First-principles data

| Crystal | Symmetry | System | Functional | Remark | Ionization potential [eV] | observed |
|---|---|---|---|---|---|---|
| GeSi₂(001) surface | C2/m, #12 | 11.5 Å layer with hydrogen surface passivation | GGA-PBE | - | 4.56 | - |
| AlGaNAs(112̄0) surface | P3m1, #156 | 10.6 Å slab | r²SCAN | - | 4.65 | - |
| defect stannite ZnIn2Se4 | I-42m | (101) surface, 5.2 Å film | PBE+D3(BJ) | - | 6.19 | - |
| 3R-MoS2 | R3m | sheet, 4 layers | LDA | doubtful | 5.28 | MoS2 (2H monolayer, P63/mmc): ionisation energy 6.02 eV (monolayer, UPS) |
| Ga2Al2P3As | R3m | (11-20) surface, 3.9 Å film | GGA-PBE | - | 5.72 | - |
| ordered In₀.₆Al₀.₄P(100) surface | I4̄m2, #119 | 6.1 Å slab | r²SCAN | - | 5.44 | - |
| monoclinic AlGaO₃(100) surface | C2/m, #12 | 17.5 Å slab | GGA-PBE | - | 6.82 | - |
| strontium magnesium tungstate(100) surface | I4/m, #87 | 11.1 Å slab | LDA | - | 5.43 | - |
| HgMgSeTe(112̄0) surface | R3m, #160 | 4.4 Å slab | GGA-PBE | - | 5.57 | - |
| zircon-type hafnium silicate(110) surface | - | 4.7 Å slab | GGA-PBEsol | - | 7.88 | - |
| In₅NP₂As₂(112̄0) surface | R3m, #160 | 4.2 Å slab | GGA-PBE | - | 5.29 | - |
| InSc₂YN₄(100) surface | I4̄m2, #119 | 4.6 Å slab | PW91 | - | 3.35 | - |
| ReVS₄ | - | two-dimensional (2D) nanosheet | MS2 | - | 5.77 | - |
| wurtzite CdS | P63mc | (11-20) surface, 4.2 Å film | revPBE | - | 6.09 | CdS (P63mc): ionisation energy 7.21 eV |
| ordered Sc₀.₅In₀.₅N | - | thin film exposing the (110) face, t_film ≈ 9 Å, surface ∥ parent {100}_cubic, outermost Sc → Al | GGA-PBEsol | - | 4.36 | - |
| PaYO₄(110) surface | I4₁/amd, #141 | 3.8 Å slab | r²SCAN0 | - | 6.85 | - |